Relaxed structures from a DFT study of Ir on As's site in As2Se3 (P21/c)

They can include metastable forms and reference structures, such as a clean host or a free molecule. Learned potentials proposed many of the starting structures, and made any amorphous part.

A periodic cell (As47IrSe72, charge -1, atomic moments summing to 0.7 μB), relaxed in r2SCAN+rVV10:
120
Lattice="0.1042 9.9959 12.0943 -0.1042 9.9959 -12.0943 -12.9675 9.9959 -0.0064" pbc="T T T"
Se -2.542 11.892 -10.548
Se -6.399 15.907 -10.276
As -11.304 18.038 -9.347
As -3.706 12.804 -8.59
Se -4.838 10.796 -7.924
Se -12.937 20.517 -7.921
Se -12.711 17.047 -7.602
Se -8.392 17 -7.565
Se -6.783 13.83 -7.197
Se -2.125 12.85 -6.785
As -10.367 21.676 -6.178
As -6.185 11.765 -6.144
As -11.209 18.217 -6.089
As -6.997 18.218 -5.951
As -2.78 8.922 -5.903
Ir -1.218 10.773 -5.76
Se -2.026 6.736 -5.046
Se -2.044 16.094 -4.955
Se -10.726 16.209 -4.883
Se -6.359 16.164 -4.895
Se -4.696 12.925 -4.569
Se -9.004 22.944 -4.553
Se -0.208 12.726 -4.477
Se -9.027 13.008 -4.548
Se -12.674 19.386 -4.398
Se -4.176 19.047 -4.237
Se -8.515 19.079 -4.237
Se -4.407 9.319 -4.128
As -4.756 7.092 -3.256
As -0.509 7.253 -3.324
As -0.499 16.887 -3.252
As -4.785 16.942 -3.226
As -9.115 16.967 -3.237
As -1.751 11.94 -2.855
As -10.426 11.987 -2.822
As -6.122 12.005 -2.816
As -10.417 21.948 -2.826
As -6.068 22.02 -2.81
Se -11.002 14.09 -1.796
Se -6.699 14.123 -1.824
Se -2.332 14.113 -1.832
Se -11.001 24.065 -1.831
Se -2.352 4.133 -1.73
Se -6.22 7.995 -1.5
Se -1.89 8.112 -1.505
Se -1.885 17.933 -1.53
Se -10.493 17.995 -1.5
Se -6.193 17.966 -1.513
Se -0.208 1.21 -1.175
Se -8.842 11.197 -1.167
Se -8.801 21.199 -1.153
Se -0.239 11.143 -1.096
Se -4.54 11.248 -1.141
Se -4.504 21.211 -1.144
As -12.492 13.21 -0.053
As -8.202 13.245 -0.104
As -3.848 13.308 -0.126
As -12.528 23.215 -0.128
As -8.175 23.244 -0.102
As -3.84 3.217 0.002
As -4.809 6.771 0.087
As -0.48 6.805 0.052
As -0.503 16.697 0.085
As -9.116 16.752 0.11
As -4.789 16.756 0.108
As -9.11 26.718 0.083
Se -8.459 8.79 1.125
Se -4.156 18.84 1.095
Se -12.76 28.767 1.053
Se -4.147 8.812 1.157
Se -12.775 18.811 1.165
Se -8.457 18.801 1.158
Se -11.096 11.964 1.494
Se -6.771 12.04 1.485
Se -2.473 12.069 1.502
Se -11.122 22.013 1.504
Se -6.775 22.044 1.52
Se -1.988 5.903 1.756
Se -10.645 15.882 1.8
Se -6.297 15.902 1.828
Se -10.629 25.882 1.791
Se -2.014 15.965 1.859
As -6.89 8.03 2.807
As -2.58 7.991 2.813
As -11.22 17.985 2.827
As -6.88 18.017 2.824
As -2.517 18.157 2.753
As -8.194 13.014 3.222
As -3.868 13.087 3.228
As -12.526 23.046 3.209
As -8.22 23.038 3.217
As -12.61 12.766 3.319
Se -8.695 10.882 4.208
Se -4.423 10.962 4.226
Se -0.173 10.956 4.244
Se -8.823 20.919 4.216
Se -3.97 6.945 4.528
Se -12.637 16.964 4.533
Se -8.298 17.014 4.544
Se -3.878 17.315 4.554
Se -11.002 13.696 4.894
Se -6.632 13.828 4.897
Se -2.313 13.894 4.917
Se -10.964 23.833 4.887
As -5.948 11.788 5.948
As -10.322 21.78 5.94
As -1.665 11.841 5.967
As -2.58 8.174 6.129
As -11.257 18.197 6.146
As -6.931 18.277 6.145
Se -10.573 16.144 7.174
Se -6.193 16.245 7.174
Se -4.564 13.036 7.554
Se -0.279 13.081 7.565
Se -12.777 19.018 7.865
Se -8.461 19.076 7.871
As -9.008 16.939 8.845
As -1.678 12.049 9.288
Se -6.539 14.129 10.296
Se -10.421 17.929 10.572

A periodic cell (As23IrSe36, charge -2, atomic moments summing to 1.4 μB), relaxed in r2SCAN+rVV10 with forces of up to 0.15 eV/Å left:
60
Lattice="0 9.9959 0 0.1042 0 12.0943 12.9675 0 0.0064" pbc="T T T"
As 12.395 6.74 0.014
As 8.128 6.761 0.036
As 3.835 6.731 0.081
Se 0.121 8.788 1.072
Se 4.511 8.765 1.133
Se 8.733 8.811 1.099
Se 1.792 1.904 1.486
Se 6.279 2.02 1.501
Se 10.598 1.927 1.599
Se 6.597 5.845 1.711
Se 2.259 5.888 1.746
Se 10.889 5.92 1.739
As 1.698 8.032 2.725
As 6.137 7.95 2.785
As 10.233 7.983 2.855
As 4.816 2.976 3.2
As 0.381 2.773 3.326
As 9.428 2.827 3.582
Se 8.319 0.797 4.231
Se 4.289 0.866 4.228
Se 0.114 0.578 4.309
Se 8.825 6.943 4.414
Se 0.309 7.041 4.479
Se 4.689 6.981 4.504
Se 2.068 3.728 4.818
Se 6.334 3.838 4.881
Se 10.973 2.944 5.421
As 2.723 1.726 5.918
As 6.927 1.795 5.982
As 1.837 8.202 5.975
As 6.082 8.217 6.101
As 10.273 9.162 6.166
Ir 11.924 0.871 6.551
Se 10.97 6.863 6.949
Se 2.328 6.18 7.158
Se 6.78 6.209 7.179
Se 4.107 2.979 7.549
Se 0.142 2.991 7.595
Se 8.39 3.001 7.55
Se 0.444 9.338 7.749
Se 4.528 9.056 7.811
Se 8.63 9.386 7.973
As 12.484 7.192 8.722
As 3.928 6.943 8.811
As 8.34 7.129 8.794
As 11.475 2.014 8.965
As 2.671 1.984 9.267
As 7.06 2.024 9.341
Se 6.44 4.128 10.329
Se 2.126 4.065 10.355
Se 10.83 4.219 10.413
Se 2.542 7.949 10.548
Se 6.823 7.982 10.529
Se 11.124 8.082 10.537
Se 12.844 1.095 10.812
Se 4.287 1.17 10.926
Se 8.72 1.288 10.937
As 0.502 3.124 11.949
As 4.922 3.195 12.008
As 9.377 3.308 12.075

A periodic cell (As23IrSe36, charge +3, net moment 1 μB), relaxed in HSE06 with forces of up to 0.12 eV/Å left:
60
Lattice="0 9.9959 0 0.1042 0 12.0943 12.9675 0 0.0064" pbc="T T T"
As 3.763 6.723 0.205
As 8.084 6.774 0.247
As 12.399 6.791 0.22
Se 0.114 8.828 1.212
Se 4.373 8.81 1.181
Se 8.707 8.868 1.19
Se 10.649 2.298 1.354
Se 6.331 2.253 1.493
Se 1.794 2.169 1.557
Se 2.218 5.93 1.89
Se 6.578 6.01 1.978
Se 10.859 6.045 1.961
As 1.715 8.066 2.827
As 10.353 8.233 2.82
As 5.904 8.124 2.895
As 9.368 3.329 3.135
As 4.884 3.2 3.218
As 0.266 2.755 3.429
Se 8.908 1.079 4.024
Se 4.271 1.038 4.083
Se 12.569 0.585 4.158
Se 4.544 7.035 4.616
Se 0.326 7.089 4.576
Se 8.922 7.486 4.657
Se 6.542 3.781 4.881
Se 10.995 3.485 4.96
Se 1.815 3.651 5.035
Ir 10.713 1.146 5.733
As 7.135 1.636 5.675
As 2.808 1.664 5.893
As 1.903 8.158 6.024
As 5.93 8.218 6.243
As 10.018 8.82 6.337
Se 11.058 6.829 7.101
Se 8.86 2.429 7.202
Se 2.194 6.205 7.294
Se 6.596 6.171 7.263
Se 12.493 1.371 7.387
Se 4.184 2.937 7.455
Se 4.399 9.011 7.949
Se 8.491 9.15 8.135
Se 0.643 9.32 8.072
As 3.843 6.899 8.943
As 8.136 6.92 8.948
As 12.477 7.282 8.963
As 2.909 1.946 9.258
As 7.071 1.861 9.264
As 11.174 1.469 9.565
Se 10.898 3.831 9.91
Se 6.635 4.098 10.084
Se 2.259 4.011 10.285
Se 2.486 7.906 10.676
Se 6.752 7.87 10.698
Se 11.069 8.065 10.726
Se 4.66 1.259 10.799
Se 8.538 1.256 11.046
Se 12.995 1.12 11.058
As 9.341 3.421 11.748
As 0.593 3.276 11.901
As 5.132 3.366 11.865

A periodic cell (As23IrSe36, charge +2), relaxed in HSE06 with forces of up to 0.19 eV/Å left:
60
Lattice="0 9.9959 0 0.1042 0 12.0943 12.9675 0 0.0064" pbc="T T T"
As 3.774 6.725 0.214
As 12.414 6.791 0.23
As 8.097 6.766 0.251
Se 0.117 8.844 1.2
Se 4.389 8.814 1.184
Se 8.719 8.868 1.183
Se 10.624 2.263 1.383
Se 6.314 2.236 1.451
Se 1.851 2.077 1.567
Se 2.223 5.96 1.905
Se 6.59 6.009 1.981
Se 10.874 6.059 1.968
As 1.707 8.105 2.832
As 10.369 8.254 2.819
As 5.922 8.125 2.893
As 4.863 3.176 3.174
As 9.36 3.36 3.172
As 0.296 2.961 3.29
Se 12.53 0.777 4.086
Se 4.292 1.022 4.076
Se 8.872 1.119 4.071
Se 0.321 7.139 4.584
Se 4.553 7.052 4.61
Se 8.943 7.473 4.648
Se 6.507 3.799 4.851
Se 10.847 3.541 5.049
Se 1.896 3.69 4.957
Ir 10.698 1.163 5.747
As 7.087 1.67 5.698
As 2.811 1.708 5.863
As 1.893 8.207 6.041
As 5.944 8.223 6.238
As 10.052 8.81 6.316
Se 11.075 6.804 7.093
Se 12.508 1.415 7.343
Se 8.796 2.458 7.282
Se 2.202 6.224 7.272
Se 6.601 6.171 7.26
Se 4.208 2.925 7.448
Se 4.431 9.002 7.958
Se 8.522 9.114 8.118
Se 0.626 9.344 8.057
As 3.843 6.891 8.933
As 8.148 6.892 8.95
As 12.491 7.28 8.951
As 7.155 1.815 9.194
As 2.889 1.959 9.239
As 11.231 1.497 9.561
Se 10.926 3.843 9.934
Se 6.622 4.019 10.034
Se 2.229 4.025 10.256
Se 2.498 7.9 10.675
Se 6.769 7.859 10.695
Se 11.081 8.047 10.719
Se 4.493 1.221 10.869
Se 13.055 1.122 11.035
Se 8.587 1.247 11.025
As 5.091 3.322 11.817
As 9.364 3.393 11.774
As 0.66 3.249 11.951

A periodic cell (As23IrSe36, charge +1, net moment 1 μB), relaxed in HSE06 with forces of up to 0.18 eV/Å left:
60
Lattice="0 9.9959 0 0.1042 0 12.0943 12.9675 0 0.0064" pbc="T T T"
As 3.756 6.697 0.241
As 12.442 6.735 0.274
As 8.146 6.777 0.253
Se 0.145 8.814 1.204
Se 4.401 8.783 1.19
Se 8.75 8.881 1.182
Se 6.283 2.198 1.441
Se 10.607 2.265 1.354
Se 1.831 2.071 1.55
Se 2.232 5.965 1.973
Se 6.636 6.003 1.978
Se 10.874 6.074 2.023
As 10.407 8.291 2.827
As 1.683 8.103 2.912
As 5.953 8.111 2.893
As 9.295 3.34 3.106
As 4.841 3.148 3.163
As 0.294 3.006 3.255
Se 12.5 0.868 4.114
Se 4.26 1.001 4.069
Se 8.875 1.113 4.079
Se 4.598 7.06 4.617
Se 0.24 7.194 4.641
Se 8.995 7.589 4.686
Se 6.478 3.792 4.837
Se 1.915 3.711 4.91
Se 10.755 3.658 4.966
As 7.085 1.67 5.689
Ir 10.7 1.343 5.763
As 2.767 1.704 5.841
As 1.759 8.245 6.229
As 5.961 8.226 6.259
As 10.165 8.872 6.365
Se 11.024 6.737 7.101
Se 2.314 6.156 7.232
Se 12.487 1.798 7.303
Se 8.757 2.528 7.263
Se 6.667 6.184 7.261
Se 4.179 2.888 7.436
Se 4.453 8.979 7.992
Se 0.49 9.084 8.148
Se 8.584 9.155 8.13
As 3.865 6.853 8.94
As 8.216 6.92 8.944
As 12.53 6.986 8.941
As 7.148 1.822 9.184
As 2.868 1.907 9.226
As 11.277 1.592 9.418
Se 10.887 3.894 9.951
Se 6.59 4.016 10.033
Se 2.235 3.99 10.227
Se 2.486 7.842 10.681
Se 6.807 7.848 10.692
Se 11.168 7.908 10.714
Se 4.498 1.184 10.844
Se 13.044 1.119 10.963
Se 8.586 1.239 10.992
As 5.069 3.286 11.806
As 9.331 3.378 11.761
As 0.654 3.223 11.912

A periodic cell (As23IrSe36), relaxed in HSE06:
60
Lattice="0 9.9959 0 0.1042 0 12.0943 12.9675 0 0.0064" pbc="T T T"
As 3.755 6.709 0.23
As 8.164 6.769 0.246
As 12.429 6.715 0.262
Se 0.154 8.8 1.176
Se 4.419 8.784 1.19
Se 8.737 8.873 1.195
Se 6.259 2.133 1.435
Se 10.608 2.213 1.375
Se 1.82 2.061 1.551
Se 2.241 5.973 1.971
Se 6.631 5.985 1.954
Se 10.871 6.076 2.026
As 10.419 8.297 2.829
As 1.664 8.106 2.915
As 5.966 8.086 2.892
As 9.272 3.282 3.107
As 0.315 3.034 3.248
As 4.84 3.101 3.168
Se 12.533 0.909 4.15
Se 4.251 0.975 4.102
Se 8.899 1.073 4.124
Se 4.599 7.058 4.618
Se 0.209 7.194 4.634
Se 9.064 7.625 4.723
Se 6.484 3.761 4.833
Se 1.966 3.742 4.868
Se 10.723 3.696 4.952
As 7.111 1.656 5.719
Ir 10.746 1.411 5.78
As 2.714 1.717 5.84
As 5.973 8.223 6.254
As 1.659 8.284 6.275
As 10.329 8.857 6.414
Se 11.005 6.61 7.116
Se 2.302 6.182 7.215
Se 12.513 2.192 7.3
Se 8.76 2.562 7.283
Se 6.693 6.185 7.25
Se 4.137 2.882 7.44
Se 4.467 8.985 7.983
Se 0.264 9.034 8.104
Se 8.657 9.148 8.111
As 3.853 6.862 8.922
As 8.254 6.922 8.927
As 12.532 6.872 8.927
As 7.166 1.817 9.182
As 2.809 1.908 9.226
As 11.355 1.675 9.305
Se 10.846 3.919 10.03
Se 6.581 3.999 10.046
Se 2.23 4.002 10.237
Se 6.833 7.839 10.678
Se 2.484 7.855 10.668
Se 11.169 7.856 10.693
Se 4.452 1.174 10.834
Se 13.058 1.135 10.93
Se 8.586 1.214 10.985
As 5.058 3.257 11.811
As 9.319 3.342 11.809
As 0.642 3.218 11.913

A periodic cell (As23IrSe36, charge -1, net moment 1 μB), relaxed in HSE06:
60
Lattice="0 9.9959 0 0.1042 0 12.0943 12.9675 0 0.0064" pbc="T T T"
As 8.18 6.764 0.232
As 3.764 6.721 0.252
As 12.416 6.733 0.278
Se 0.183 8.812 1.184
Se 4.432 8.786 1.219
Se 8.698 8.866 1.196
Se 6.216 2.108 1.428
Se 10.592 2.205 1.378
Se 1.788 2.095 1.555
Se 6.627 5.958 1.93
Se 2.246 5.973 1.99
Se 10.884 6.097 2.053
As 10.39 8.319 2.839
As 1.647 8.098 2.946
As 5.999 8.054 2.896
As 9.238 3.313 3.08
As 4.799 3.09 3.153
As 0.254 3.06 3.253
Se 4.198 0.969 4.094
Se 8.878 1.107 4.105
Se 12.48 0.946 4.163
Se 4.63 7.045 4.634
Se 0.175 7.187 4.661
Se 6.428 3.764 4.822
Se 9.105 7.724 4.754
Se 1.929 3.756 4.862
Se 10.663 3.814 4.901
As 7.096 1.664 5.7
Ir 10.685 1.463 5.784
As 2.66 1.724 5.83
As 6.025 8.21 6.253
As 1.626 8.264 6.308
As 10.51 8.985 6.397
Se 8.738 2.602 7.248
Se 2.316 6.169 7.233
Se 6.78 6.19 7.249
Se 11.036 6.295 7.232
Se 12.464 2.229 7.302
Se 4.096 2.864 7.438
Se 4.508 8.971 7.979
Se 0.228 8.962 8.137
Se 8.772 9.171 8.067
As 3.876 6.86 8.927
As 8.398 6.94 8.883
As 12.516 6.768 8.957
As 7.184 1.785 9.15
As 2.77 1.892 9.226
As 11.332 1.674 9.294
Se 10.791 3.912 10.027
Se 6.57 3.96 10.027
Se 2.199 3.993 10.224
Se 6.888 7.807 10.633
Se 11.156 7.841 10.708
Se 2.513 7.862 10.672
Se 4.413 1.148 10.827
Se 13.034 1.138 10.929
Se 8.575 1.18 10.969
As 5.042 3.231 11.784
As 9.295 3.308 11.816
As 0.609 3.222 11.907

A periodic cell (As23IrSe36, charge -2), relaxed in HSE06:
60
Lattice="0 9.9959 0 0.1042 0 12.0943 12.9675 0 0.0064" pbc="T T T"
As 9.285 3.409 0.033
As 12.325 6.699 0.039
As 3.803 6.678 0.115
As 8.191 6.804 0.131
Se 0.152 8.781 1.026
Se 4.455 8.751 1.111
Se 8.758 8.922 1.084
Se 1.783 1.882 1.39
Se 6.244 2.101 1.482
Se 10.547 1.952 1.621
Se 2.233 5.898 1.762
Se 6.696 5.965 1.844
Se 10.834 6.117 1.854
As 1.665 8.057 2.722
As 10.462 8.343 2.703
As 6.04 8.065 2.783
As 0.391 2.656 3.244
As 4.776 2.987 3.189
As 9.462 2.854 3.62
Se 0.128 0.475 4.208
Se 4.328 0.864 4.189
Se 8.304 0.873 4.266
Se 0.293 7.048 4.463
Se 4.691 7.031 4.512
Se 9.196 7.52 4.6
Se 2.03 3.619 4.774
Se 6.279 3.84 4.871
Se 11.022 2.867 5.414
As 2.733 1.646 5.865
As 6.902 1.827 5.98
As 1.82 8.164 5.974
As 6.041 8.236 6.141
As 10.332 8.956 6.302
Ir 11.945 0.762 6.49
Se 11.04 6.749 7.037
Se 2.315 6.138 7.143
Se 6.774 6.218 7.167
Se 0.163 2.739 7.491
Se 4.045 2.896 7.522
Se 8.387 2.983 7.535
Se 0.479 9.286 7.733
Se 4.49 8.986 7.848
Se 8.611 9.282 7.973
As 11.383 1.911 8.791
As 3.91 6.861 8.801
As 8.293 7.059 8.843
As 12.533 7.203 8.791
As 2.645 1.901 9.25
As 7.075 2.055 9.345
Se 2.031 3.981 10.26
Se 6.398 4.136 10.317
Se 2.558 7.858 10.552
Se 6.845 7.932 10.59
Se 11.144 8.085 10.55
Se 12.723 1.055 10.717
Se 10.925 4.375 10.667
Se 4.294 1.196 10.905
Se 8.727 1.398 10.941
As 0.4 3.069 11.85
As 4.888 3.22 11.982

A periodic cell (As23IrSe36, charge -3, net moment 1 μB), relaxed in HSE06 with forces of up to 0.15 eV/Å left:
60
Lattice="0 9.9959 0 0.1042 0 12.0943 12.9675 0 0.0064" pbc="T T T"
As 12.306 6.711 0.018
As 9.307 3.414 0.058
As 3.814 6.725 0.103
As 8.137 6.769 0.067
Se 0.074 8.775 1.07
Se 4.491 8.754 1.146
Se 8.713 8.837 1.084
Se 1.787 1.888 1.414
Se 6.252 2.076 1.485
Se 10.574 1.947 1.629
Se 2.234 5.918 1.736
Se 6.597 5.887 1.728
Se 10.803 6.012 1.772
As 1.643 8.058 2.711
As 6.126 7.98 2.779
As 10.204 8.085 2.857
As 4.806 2.979 3.2
As 0.405 2.673 3.267
As 9.481 2.818 3.637
Se 0.165 0.498 4.246
Se 4.328 0.869 4.21
Se 8.349 0.811 4.29
Se 8.82 7.058 4.445
Se 4.729 7.012 4.519
Se 0.311 7.051 4.48
Se 2.064 3.652 4.77
Se 6.331 3.811 4.877
Se 11.035 2.882 5.444
As 2.73 1.678 5.877
As 6.918 1.788 5.987
As 1.833 8.186 5.978
As 6.106 8.218 6.125
As 10.302 9.178 6.244
Ir 12.013 0.824 6.537
Se 10.953 6.913 6.966
Se 2.337 6.169 7.155
Se 6.806 6.226 7.198
Se 0.219 2.889 7.535
Se 4.072 2.919 7.525
Se 8.394 2.947 7.548
Se 0.486 9.304 7.739
Se 4.526 9.013 7.809
Se 8.617 9.396 8.019
As 12.473 7.211 8.726
As 11.445 1.937 8.775
As 3.93 6.917 8.804
As 8.346 7.151 8.817
As 2.635 1.958 9.244
As 7.098 2.025 9.376
Se 2.082 4.024 10.316
Se 6.412 4.117 10.33
Se 2.557 7.904 10.541
Se 11.132 8.102 10.531
Se 6.832 7.947 10.551
Se 12.787 1.079 10.709
Se 10.945 4.374 10.679
Se 4.274 1.191 10.9
Se 8.766 1.395 10.967
As 0.42 3.087 11.866
As 4.891 3.202 11.986

A periodic cell (As23IrSe36, charge +1, net moment 1 μB), relaxed in HSE06 with forces of up to 0.12 eV/Å left:
60
Lattice="0 9.9959 0 0.1042 0 12.0943 12.9675 0 0.0064" pbc="T T T"
As 3.825 6.692 0.21
As 8.213 6.786 0.226
As 12.505 6.758 0.244
Se 0.257 8.823 1.187
Se 4.474 8.767 1.18
Se 8.802 8.883 1.19
Se 10.54 2.233 1.397
Se 1.774 2.087 1.526
Se 6.193 2.111 1.45
Se 2.307 5.944 1.945
Se 6.698 5.985 1.939
Se 10.954 6.085 2
As 10.459 8.276 2.826
As 1.77 8.07 2.907
As 6.017 8.075 2.888
As 9.186 3.294 3.11
As 0.3 3.076 3.189
As 4.802 3.088 3.189
Se 12.467 0.941 4.148
Se 4.192 0.961 4.112
Se 8.867 1.092 4.173
Se 4.659 7.023 4.606
Se 0.293 7.18 4.617
Se 9.104 7.545 4.693
Se 1.849 3.709 4.907
Se 10.669 3.75 4.935
Se 6.439 3.76 4.857
Ir 10.802 1.467 5.707
As 2.66 1.673 5.848
As 7.069 1.678 5.783
As 6.021 8.197 6.245
As 1.768 8.225 6.264
As 10.371 8.756 6.385
Se 11.088 6.567 7.118
Se 2.37 6.128 7.222
Se 6.758 6.164 7.243
Se 12.385 2.407 7.34
Se 8.645 2.631 7.379
Se 4.059 2.837 7.451
Se 4.518 8.96 7.975
Se 0.376 9.04 8.068
Se 8.728 9.135 8.085
As 3.927 6.835 8.919
As 8.299 6.922 8.925
As 12.62 6.919 8.932
As 7.066 1.817 9.211
As 2.711 1.884 9.24
As 11.254 1.657 9.314
Se 10.74 3.893 10.05
Se 6.482 3.991 10.076
Se 2.146 3.999 10.212
Se 2.551 7.841 10.652
Se 6.879 7.857 10.662
Se 11.242 7.901 10.679
Se 12.964 1.127 10.931
Se 4.337 1.153 10.865
Se 8.505 1.185 10.997
As 4.97 3.235 11.834
As 9.214 3.318 11.822
As 0.563 3.226 11.879

A periodic cell (As23IrSe36, charge +4), relaxed in HSE06 with forces of up to 0.10 eV/Å left:
60
Lattice="0 9.9959 0 0.1042 0 12.0943 12.9675 0 0.0064" pbc="T T T"
As 3.797 6.775 0.172
As 8.08 6.785 0.22
As 12.408 6.818 0.18
Se 10.605 2.241 1.22
Se 0.145 8.833 1.197
Se 4.402 8.846 1.183
Se 8.702 8.867 1.175
Se 6.346 2.276 1.605
Se 1.561 2.518 1.597
Se 2.269 5.956 1.846
Se 6.568 6.008 1.949
Se 10.865 6.048 1.907
As 1.766 8.073 2.792
As 10.348 8.219 2.8
As 5.918 8.122 2.89
As 9.399 3.25 3.032
As 4.926 3.222 3.349
As 0.324 2.477 3.619
Se 8.987 1.014 3.943
Se 12.655 0.311 4.205
Se 4.278 1.042 4.156
Se 0.412 7.014 4.538
Se 4.548 7.023 4.615
Se 8.928 7.493 4.648
Se 11.226 3.361 4.726
Se 6.636 3.743 4.953
Se 1.769 3.578 5.144
Ir 10.799 1.077 5.66
As 7.268 1.584 5.663
As 2.843 1.599 5.989
As 1.994 8.071 5.97
As 5.947 8.224 6.232
As 9.997 8.838 6.341
Se 9.064 2.383 7.041
Se 11.071 6.864 7.076
Se 2.232 6.174 7.316
Se 6.613 6.192 7.272
Se 12.478 1.333 7.429
Se 4.112 2.99 7.539
Se 4.411 9.049 7.926
Se 8.467 9.218 8.124
Se 0.684 9.323 8.067
As 8.167 6.975 8.929
As 12.491 7.321 8.938
As 3.879 6.949 8.95
As 2.852 2.005 9.338
As 6.773 1.974 9.381
As 11.075 1.401 9.527
Se 10.823 3.779 9.831
Se 6.477 4.219 10.23
Se 2.212 4.033 10.415
Se 6.762 7.912 10.676
Se 2.509 7.966 10.663
Se 11.084 8.101 10.711
Se 4.753 1.309 10.8
Se 8.373 1.263 11.039
Se 12.911 1.135 11.051
As 9.264 3.405 11.671
As 0.294 3.364 11.788
As 5.098 3.41 12.053

A periodic cell (As23IrSe36, charge +2, net moment 2 μB), relaxed in HSE06 with forces of up to 0.14 eV/Å left:
60
Lattice="0 9.9959 0 0.1042 0 12.0943 12.9675 0 0.0064" pbc="T T T"
As 3.754 6.698 0.239
As 8.141 6.786 0.245
As 12.443 6.758 0.264
Se 0.161 8.82 1.218
Se 4.395 8.786 1.186
Se 8.745 8.887 1.18
Se 10.623 2.299 1.327
Se 1.76 2.163 1.544
Se 6.306 2.209 1.456
Se 2.229 5.947 1.966
Se 6.637 6.009 1.972
Se 10.874 6.069 2.011
As 10.397 8.28 2.823
As 1.709 8.081 2.912
As 5.947 8.113 2.892
As 9.307 3.333 3.074
As 4.867 3.179 3.173
As 0.258 2.836 3.375
Se 8.891 1.101 4.042
Se 4.251 1.029 4.065
Se 12.54 0.699 4.168
Se 4.595 7.043 4.611
Se 0.252 7.176 4.639
Se 8.981 7.596 4.691
Se 6.504 3.788 4.848
Se 10.908 3.607 4.888
Se 1.833 3.682 4.972
Ir 10.724 1.316 5.726
As 7.108 1.657 5.675
As 2.774 1.677 5.861
As 1.781 8.23 6.218
As 5.951 8.226 6.249
As 10.138 8.875 6.381
Se 11.022 6.761 7.113
Se 8.8 2.525 7.21
Se 2.301 6.148 7.243
Se 12.489 1.778 7.331
Se 6.667 6.19 7.257
Se 4.164 2.902 7.44
Se 4.437 8.977 7.983
Se 0.517 9.099 8.147
Se 8.553 9.17 8.136
As 3.865 6.852 8.943
As 8.199 6.938 8.95
As 12.533 7.015 8.952
As 7.11 1.849 9.204
As 2.883 1.908 9.244
As 11.232 1.572 9.415
Se 10.861 3.889 9.921
Se 6.613 4.064 10.049
Se 2.241 3.985 10.256
Se 2.483 7.846 10.679
Se 6.79 7.861 10.698
Se 11.17 7.952 10.714
Se 4.597 1.216 10.807
Se 12.991 1.125 10.981
Se 8.557 1.249 10.993
As 9.307 3.408 11.734
As 5.105 3.327 11.825
As 0.573 3.263 11.867

A periodic cell (As23IrSe36, charge -2), relaxed in HSE06:
60
Lattice="0 9.9959 0 0.1042 0 12.0943 12.9675 0 0.0064" pbc="T T T"
As 8.127 6.752 0.035
As 12.396 6.761 0.014
As 3.834 6.739 0.087
Se 0.122 8.788 1.075
Se 4.515 8.763 1.132
Se 8.737 8.796 1.078
Se 1.778 1.915 1.496
Se 6.249 2.053 1.515
Se 10.569 1.926 1.598
Se 2.258 5.929 1.738
Se 6.603 5.875 1.71
Se 10.881 5.936 1.708
As 1.699 8.057 2.722
As 6.129 7.968 2.77
As 10.245 7.994 2.808
As 4.815 2.996 3.224
As 0.364 2.745 3.341
As 9.432 2.815 3.595
Se 4.287 0.895 4.236
Se 0.118 0.564 4.31
Se 8.31 0.807 4.251
Se 8.858 7.001 4.408
Se 4.713 7.011 4.498
Se 0.335 7.08 4.479
Se 2.029 3.696 4.835
Se 6.341 3.821 4.891
Se 10.978 2.92 5.415
As 2.721 1.713 5.921
As 6.923 1.783 5.983
As 1.831 8.242 5.986
As 6.087 8.227 6.1
As 10.267 9.116 6.173
Ir 11.916 0.867 6.532
Se 10.977 6.883 6.944
Se 2.317 6.218 7.152
Se 6.799 6.235 7.17
Se 0.132 2.915 7.583
Se 4.078 2.954 7.553
Se 8.38 2.963 7.554
Se 0.437 9.351 7.742
Se 4.54 9.035 7.805
Se 8.629 9.377 7.965
As 12.494 7.234 8.706
As 3.927 6.939 8.793
As 8.342 7.139 8.787
As 11.481 2.011 9.009
As 2.671 1.968 9.28
As 7.058 2.009 9.342
Se 6.443 4.096 10.342
Se 2.115 4.03 10.362
Se 10.834 4.169 10.408
Se 2.575 7.936 10.54
Se 6.84 7.958 10.524
Se 11.15 8.081 10.531
Se 12.848 1.102 10.831
Se 4.287 1.188 10.93
Se 8.7 1.282 10.941
As 0.509 3.114 11.961
As 4.92 3.202 12.008
As 9.375 3.285 12.072

A periodic cell (As23IrSe36, charge +3, net moment 1 μB), relaxed in DD-RSH-CAM with forces of up to 0.13 eV/Å left:
60
Lattice="0 9.9959 0 0.1042 0 12.0943 12.9675 0 0.0064" pbc="T T T"
As 3.762 6.726 0.206
As 8.085 6.777 0.247
As 12.398 6.794 0.22
Se 0.111 8.83 1.214
Se 4.372 8.811 1.183
Se 8.707 8.87 1.19
Se 10.649 2.297 1.355
Se 6.33 2.252 1.492
Se 1.792 2.167 1.557
Se 2.217 5.932 1.89
Se 6.579 6.013 1.976
Se 10.858 6.045 1.959
As 1.711 8.066 2.827
As 10.351 8.232 2.819
As 5.904 8.125 2.896
As 9.372 3.327 3.14
As 4.886 3.201 3.218
As 0.264 2.755 3.432
Se 8.908 1.078 4.023
Se 4.272 1.039 4.084
Se 12.569 0.585 4.158
Se 4.546 7.033 4.616
Se 0.325 7.087 4.577
Se 8.922 7.482 4.657
Se 6.543 3.781 4.881
Se 11 3.482 4.963
Se 1.814 3.652 5.035
Ir 10.713 1.145 5.729
As 7.139 1.637 5.676
As 2.808 1.666 5.893
As 1.902 8.158 6.022
As 5.931 8.215 6.244
As 10.02 8.812 6.336
Se 11.058 6.823 7.104
Se 8.86 2.43 7.205
Se 2.192 6.206 7.295
Se 6.595 6.169 7.265
Se 12.494 1.366 7.383
Se 4.183 2.94 7.454
Se 4.398 9.009 7.947
Se 8.494 9.149 8.131
Se 0.641 9.321 8.07
As 3.841 6.9 8.944
As 8.135 6.92 8.948
As 12.475 7.282 8.964
As 2.909 1.947 9.257
As 7.071 1.864 9.264
As 11.175 1.471 9.562
Se 10.9 3.831 9.911
Se 6.635 4.099 10.085
Se 2.259 4.01 10.285
Se 2.486 7.909 10.677
Se 6.754 7.875 10.698
Se 11.069 8.069 10.726
Se 4.658 1.259 10.798
Se 8.539 1.256 11.045
Se 12.994 1.119 11.056
As 9.341 3.42 11.747
As 0.593 3.272 11.9
As 5.13 3.365 11.865
